Computed values

RuAl2Sn4 [C2] by r²SCAN => average volume per atom 25.9 Å3/atom
monoclinic Cs₆GaSb₃ [P2₁/m, No. 11] by r²SCAN+rVV10 => average volume per atom 43.3 Å3/atom; vs expt.: volume 44.01 Å³/atom (diffraction)